DFT results

## Ca4PBiO [I4mm]
r2SCAN results
remark: without LO-TO splitting
maximum zone-center phonon frequency (no LO-TO splitting): 378 cm-1

## NaCl-type rubidium chloride, lattice parameters set to KCl values
RPBE results
remark: without LO-TO splitting
maximum zone-center phonon frequency (no LO-TO splitting): 121 cm-1
experimental value: RbCl (Fm-3m): highest zone-centre phonon = 118 cm⁻¹ (film, far-infrared transmission)